First-principles data

Zn5MgS4Se2 (P3m1, #156); hybrid DFT (HSE06); lattice constant a 3.922 Å; lattice constant c 19.34 Å; density 4.107 g/cm³; mean distance to the nearest neighbour 2.384 Å; shortest distance from Mg to its first shell of neighbours 2.454 Å; longest distance from Mg to its first shell of neighbours 2.489 Å
Ce2O2Cl5 (Cmmm, #65), -1.5% biaxial strain in the (010) plane; DFT (r2SCAN); lattice constant a 8.377 Å; lattice constant b 14.02 Å; lattice constant c 4.057 Å; density 3.412 g/cm³; mean distance to the nearest neighbour 2.451 Å; shortest distance from Cl to its first shell of neighbours 2.770 Å
V3C (Cmcm, #63); DFT (r2SCAN); lattice constant a 2.983 Å; lattice constant b 8.483 Å; lattice constant c 6.807 Å; density 6.357 g/cm³; mean distance to the nearest neighbour 2.185 Å
Ti7C2N5 (C2/m, #12), at 12 GPa; DFT (r2SCAN); lattice constant a 9.871 Å; lattice constant b 2.978 Å; lattice constant c 8.936 Å; density 5.454 g/cm³; mean distance to the nearest neighbour 2.091 Å; shortest distance from N to its first shell of neighbours 2.086 Å
tungsten silicide (WSi2) (Pnma, #62); DFT (r2SCAN); lattice constant a 6.069 Å; lattice constant b 3.341 Å; lattice constant c 8.356 Å; density 9.411 g/cm³; mean distance to the nearest neighbour 2.495 Å; shortest distance from Si to its first shell of neighbours 2.408 Å [measured: WSi2 (tetragonal, I4/mmm): density 9.87 g/cm³ (theoretical density)]
RbAuSe (Cmcm), -2% biaxial strain in the (001) plane; DFT-PBEsol; lattice constant a 6.627 Å; lattice constant b 8.194 Å; lattice constant c 6.922 Å; density 6.387 g/cm³; mean distance to the nearest neighbour 2.738 Å; shortest distance from Rb to its first shell of neighbours 3.370 Å [measured: RbAuSe (Cmcm): a = 6.782, b = 8.332, c = 6.744 Å (diffraction, on the paper's own axes)]
ordered In0.5Al0.25Ga0.25Se (P1, #1), -0.8% biaxial strain in the (010) plane; DFT-PBEsol; lattice constant a 6.118 Å; lattice constant b 6.282 Å; lattice constant c 6.788 Å; density 5.222 g/cm³; mean distance to the nearest neighbour 2.563 Å; shortest distance from Al to its first shell of neighbours 2.404 Å
CoNiAgCu (Pmm2); DFT-PBEsol; lattice constant a 2.571 Å; lattice constant b 4.287 Å; lattice constant c 4.459 Å; density 9.763 g/cm³; mean distance to the nearest neighbour 2.513 Å; shortest distance from Cu to its first shell of neighbours 2.566 Å
AlInBP3 (Imm2, #44); DFT (r2SCAN); lattice constant a 3.669 Å; lattice constant b 3.698 Å; lattice constant c 16.64 Å; density 3.611 g/cm³; mean distance to the nearest neighbour 2.246 Å
AuInAs2 (C2/m, #12), -0.8% biaxial strain in the (001) plane; DFT (r2SCAN); lattice constant a 11.48 Å; lattice constant b 3.656 Å; lattice constant c 4.427 Å; density 8.619 g/cm³; mean distance to the nearest neighbour 2.584 Å; shortest distance from As to its first shell of neighbours 2.469 Å
PbSn3Pd8 (Pm, #6), -1% uniaxial strain along [100]; DFT (r2SCAN); lattice constant a 5.697 Å; lattice constant b 4.373 Å; lattice constant c 8.263 Å; density 11.41 g/cm³; mean distance to the nearest neighbour 2.708 Å; shortest distance from Pd to its first shell of neighbours 2.663 Å
tetragonal CHN (I4mm), at 4 GPa; HSE06+D3; lattice constant a 3.859 Å; lattice constant c 4.142 Å; density 1.455 g/cm³; mean distance to the nearest neighbour 1.104 Å; shortest distance from H to its first shell of neighbours 1.082 Å; longest distance from H to its first shell of neighbours 1.082 Å [measured: CHN (phase I (tetragonal, high-temperature), I4mm) at ambient pressure: a = 4.63, c = 4.34 Å (diffraction)]